Simulation summary

crystal  space group  case  measured  method  remark  high-frequency dielectric constant ε$_∞$
phenakite (beryllium silicate)  -  -  -  B3LYP  -  2.68
ZnO (zinc oxide)  -  -  electronic permittivity 3.75 (wurtzite)  DFT-PBE  -  5.23
C  Fd-3m  -  electronic permittivity 5.5 (diamond)  revPBE+D3  -  5.85
orthorhombic CaSi$_2$B$_2$O$_8$  Pnma  -  -  PBE0  -  2.62
monoclinic gallium telluride  C2/m  -  electronic permittivity 6.2  DFT-r2SCAN  -  7.82
tetragonal silver thiogallate  -  at the r²SCAN equilibrium geometry  electronic permittivity 5.7 (chalcopyrite)  DFT-HSE06  on the structure from r²SCAN  5.73
β-lithium gallate  -  -  electronic permittivity 3.02 (along c, by spectroscopic ellipsometry)  DFT-HSE06  -  2.98
KCl (potassium chloride)  -  -  electronic permittivity 2.22  BLYP  -  2.23
monoclinic B$_4$C (boron carbide)  Cm  -  -  RPBE  -  7.05
cadmoindite (cadmium indium sulfide)  -  structure relaxed with r2SCAN+rVV10  electronic permittivity 6.5  DFT-r2SCAN  -  6.35
orthorhombic BaZnF$_4$ (barium zinc fluoride)  Cmc2$_1$  -  -  RPBE  -  2.41
wurtzite zinc sulphide  -  -  ZnS (F-43m): electronic permittivity 5.13  r2SCANh  -  5.15